{"formula": "Hg₃S₂F₂", "sg": "No. 199", "xc": "r2SCAN meta-GGA", "average volume per atom [Å³/atom]": 19.6, "measured": "volume = 19.26 Å³/atom (diffraction)"}
{"formula": "MoReRh₂", "sg": "No. 123", "xc": "r2SCAN meta-GGA", "average volume per atom [Å³/atom]": 14.3}
{"formula": "RbAc₂CuTeSe₃", "sg": "No. 9", "xc": "r2SCAN meta-GGA", "average volume per atom [Å³/atom]": 30.4}
{"formula": "Ti₃PtN", "sg": "No. 140", "xc": "r2SCAN+rVV10", "average volume per atom [Å³/atom]": 13.5}
{"formula": "Ga", "sg": "P-3m1", "xc": "r2SCAN+rVV10", "average volume per atom [Å³/atom]": 17.6, "measured": "Ga (Cmcm): volume = 18.63 Å³/atom (220 K, diffraction)"}
{"formula": "ordered Ba₀.₅Ca₀.₅TiO₃", "sg": "No. 38", "case": "without spin polarization", "xc": "r2SCAN+rVV10", "average volume per atom [Å³/atom]": 12.4}
{"formula": "Na₄OI₂", "sg": "No. 139", "xc": "r2SCAN+rVV10", "average volume per atom [Å³/atom]": 23.9, "measured": "volume = 24.67 Å³/atom (diffraction)"}
{"formula": "SrCa₂PN", "sg": "No. 9", "xc": "r2SCAN meta-GGA", "average volume per atom [Å³/atom]": 22.5}
{"formula": "Pd₄SiP", "sg": "No. 123", "xc": "DFT (PBEsol)", "average volume per atom [Å³/atom]": 15.0}
{"formula": "Li₂SiF₆", "sg": "No. 150", "xc": "r2SCAN meta-GGA", "average volume per atom [Å³/atom]": 9.6}
{"formula": "ordered Na₀.₅Li₀.₅Cl", "sg": "No. 141", "xc": "r2SCAN+rVV10", "average volume per atom [Å³/atom]": 19.1}
{"formula": "InTe", "sg": "R3m", "xc": "r2SCAN+rVV10", "average volume per atom [Å³/atom]": 35.8, "measured": "InTe (Fm-3m): volume = 29.22 Å³/atom (diffraction)"}
{"formula": "ordered K₀.₅Na₀.₅H", "sg": "No. 166", "xc": "rev-vdW-DF2", "average volume per atom [Å³/atom]": 17.9}
{"formula": "TiAl₄C₄", "sg": "No. 166", "xc": "r2SCAN meta-GGA", "average volume per atom [Å³/atom]": 10.4}
{"formula": "RbZrS₂F", "sg": "No. 11", "xc": "r2SCAN+rVV10", "average volume per atom [Å³/atom]": 24.4}
{"formula": "Nb", "sg": "Im-3m", "xc": "r2SCAN meta-GGA", "average volume per atom [Å³/atom]": 18.0, "measured": "volume = 18.56 Å³/atom (diffraction)"}